SmLa2O4Cl (space group P4/mmm)
functional: SevenNet-l3i5 (machine-learned potential)
volume: 19 Å³ per atom

O2Se (space group #9)
functional: r2SCAN+D3(BJ)
volume: 16 Å³ per atom
experiment: O2Se (P42/mbc): volume 14.58 Å³/atom (139 K, diffraction)